crystal & symmetry & system & measured & method & result \\
\hline
YZrNO2 & I212121 & at 12 GPa & - & HSE06 & calculated smallest direct gap 4.103 eV; directionally averaged hole effective mass (harmonic mean) 1.019 m_e \\
Au2Mo2O7 & P-1 & - & - & PBE0-1/3 & calculated smallest direct gap 3.420 eV \\
Y$_2$STeH$_2$ & P$\bar{3}$m1 & at the lattice parameters of La$_2$STeH$_2$ & - & HSE06 & calculated smallest direct gap 2.403 eV \\
SiO$_2$ (silicon dioxide) & P$\bar{3}$m1 & - & SiO2 (P42/mnm): optical gap = 8.75 eV (single crystal, 290 K, optical absorption threshold) & HSE06+D3(BJ) & calculated smallest direct gap 8.852 eV \\
Ga$_2$Al$_2$PAs$_3$ & P3m1 & - & - & r²SCAN & calculated smallest direct gap 1.587 eV \\
Ti$_3$Br$_2$Cl$_4$ & P3m1 & at the lattice parameters of Zr$_3$Br$_2$Cl$_4$ & - & HSE06+D3 & calculated smallest direct gap 0.478 eV \\
C$_{10}$H$_9$NO$_2$ & P2$_1$ & at 1 GPa & - & r2SCAN+D3(BJ) & calculated smallest direct gap 3.184 eV \\
TiRuAl$_2$ & F$\bar{4}$3m & - & - & vdW-DF-C09 & calculated smallest direct gap 0.527 eV \\